Computed values

YAg (Pm-3m); DFT-r2SCAN; formation energy per atom: -0.32 eV/atom; vs observed: formation enthalpy -53.6 kJ/mol, or -0.278 eV/atom
La$_2$PtAl (Amm2, no. 38); DFT-r2SCAN; formation energy per atom: -0.81 eV/atom
NH4Zn(HPO4)(H2PO4) (P21/c); r2SCAN+rVV10; formation energy per atom: -1.55 eV/atom
Sc2Pt3Cu2 (C2/m); DFT-r2SCAN; formation energy per atom: -0.82 eV/atom
Rb$_3$Sc$_3$HfSe$_8$ (R$\bar{3}$m, no. 166); r2SCAN+rVV10; formation energy per atom: -1.82 eV/atom
La$_7$Ag$_2$Te$_2$ (Imm2, no. 44); DFT-r2SCAN; formation energy per atom: -0.73 eV/atom
Zr$_4$IrCu$_3$ (R$\bar{3}$m, no. 166); DFT-r2SCAN; formation energy per atom: -0.36 eV/atom
Cs$_3$NdHo$_2$Se$_6$ (C2/m, no. 12); r2SCAN+rVV10; formation energy per atom: -2.03 eV/atom
Sc$_4$ZrCo (C2/m, no. 12); DFT-r2SCAN; formation energy per atom: -0.06 eV/atom
Ca$_3$Dy$_2$UN$_6$ (C2/m, no. 12); DFT-r2SCAN; formation energy per atom: -1.69 eV/atom
LiAuI4 (P21/c); r2SCAN+rVV10; formation energy per atom: -0.50 eV/atom
CaSiTeO6 (P312); DFT-r2SCAN; formation energy per atom: -2.31 eV/atom
Ca2Si3 (Cmcm); DFT-r2SCAN; formation energy per atom: -0.46 eV/atom
Na2CrPa2Se6 (P-1); r2SCAN+rVV10; formation energy per atom: -1.37 eV/atom
MnPt7Ge2 (I4/mmm); DFT-r2SCAN; formation energy per atom: -0.46 eV/atom
BaCu2SiSe3S (P1); r2SCAN+rVV10; formation energy per atom: -0.93 eV/atom